Calculated properties

DFT (r2SCAN) run on CsLiMoO4 in F-43m finished: electronic permittivity by r2SCAN = 2.49 [measured: electronic permittivity 2.47 (from refractive indices by prism coupling, on a single crystal)]
DFT (r2SCAN) run on hexagonal Zn3BeTe4 (zinc beryllium telluride) in P63mc finished: electronic permittivity by r2SCAN = 7.47